First-principles data

Formula; Space group; System; Method; Mean atomic volume [A^3/atom]; expt.
monoclinic AgC2KN2; C2/m; -; PET-OMAD-S (machine-learned potential); 23.5; AgC2KN2 (P-31c): volume 23.02 Å³/atom (diffraction)
hexagonal HfNiP; P-6m2; -; GGA-PBEsol; 14.1; -
trigonal Ag2Cd2P4Sr3; P-3m1; -; GGA-PBEsol; 22.8; -
triclinic As2Cd2Ge2P2PbSn; P1; (100) in-plane biaxial strain of +1.6%; HSE; 25.0; -
trigonal As2SSc3; P-3m1; (0001) in-plane biaxial strain of +1.2%; HSE; 19.8; -
tetragonal C3Si2Ti; I-4m2; under uniaxial strain of +0.75% in the [001] direction; r²SCAN; 11.3; -
monoclinic In4PSb3; Cm; -; HSE; 32.4; -
tetragonal BeCdS4Zn2; I-42m; -; GGA-PBEsol; 18.9; -